Computed values

[DFT (PBE)] α-ThSi2-type LaSi₂(100), 4.3-Å-thick slab: electron work function = 3.0 eV
[MACE-MPA-0+D3(BJ) (machine-learned potential)] β-GaSe (P6₃/mmc), two-dimensional (2D) nanosheet, N = 3 layers: cleavage energy E_cl = 0.3 J/m²
[DFT (PBEsol)] LiHg3, (0001) film, about 7 Å thick, with Au for the outermost Hg: mean distance to the closest neighbouring atom = 2.771 angstrom, z_max − z_min of the atomic positions = 4.826 angstrom, d_NN between a substituted site and the rest of the film = 2.679 angstrom
[PBE+D3(BJ)] CdZnO2 (R3m), (11-20) surface, 5.1 Å film (remark: doubtful: it includes the strain energy of another functional's geometry): surface formation energy = 0.9 J/m²
[DFT (PBEsol)] cubic Mg₃Cd(111) (Pm-3m), 12.7-Å-thick slab: electron work function = 3.9 eV
[HSE06@PBE] rhombohedral InB₂N₃ (R-3c), two-dimensional (2D) nanosheet, 1 monolayer: calculated minimum direct band gap = 4.331 eV
[DFT (PBE)] tetragonal YCoGa₅ (P4/mmm), Ni on the Co site (NiCo), 1/4 substitution: substitution energy = 0.0 eV
[MACE-MPA-0 (machine-learned potential)] cubic NaBaPbReO₆ (F-43m): ω_max(Γ) of the simulation cell = 801.6 cm⁻¹
[DFT (PBE)] rhombohedral Mg₂SiGeO₆ (R3) (remark: doubtful): hole eff. mass (directional harmonic avg.) = 2.603 mₑ
[DFT (PBE)] pyrite-type IrTe₂(001), 9.8-Å-thick slab: electron work function = 4.5 eV; vs expt.: IrTe2 (P-3m1): work function 5.3 eV (single crystal, (001) face, 298 K, photoemission secondary-electron edge)
[PBE+D3(BJ)] orthorhombic GaTeCl (Pnnm), two-dimensional (2D) nanosheet, N = 2 layers: cleavage energy E_cl = 0.3 J/m²
[DFT (PBE)] monoclinic InGaAl₂N₄ (Cm), neutral native Ga interstitial (Gaᵢ), 32-atom cell, chemical potentials of the pure elements: energy of formation = 6.4 eV
[PBE+D4] AlB₂N₃, two-dimensional (2D) nanosheet (remark: doubtful: the cell and its end members may not have kept one structure): enthalpy of mixing from the two-dimensional end members BN and AlN of the same structure type = 123.1 meV per atom
[DFT (PBEsol)] orthorhombic CoNiAs₂(001) (Pnnm), 12.7-Å-thick slab: electron work function = 4.9 eV
[DFT (r2SCAN)] orthorhombic AuCuSn₈(100) (C222), 10.0-Å-thick slab (remark: doubtful: it includes the strain energy of another functional's geometry): surface formation energy = 0.5 J/m²
[DFT (r2SCAN)] rhombohedral CaCN₂(11-20) (R-3m), 7.4-Å-thick slab: surface formation energy = 0.7 J/m²